Na2Yb2B2TeO10 (P21/c): theory against experiment

### Volume
| source | value | notes |
|---|---|---|
| r2SCAN | 11.74 Å³/atom | calculated |
| experiment | 11.72 Å³/atom | 293 K, diffraction |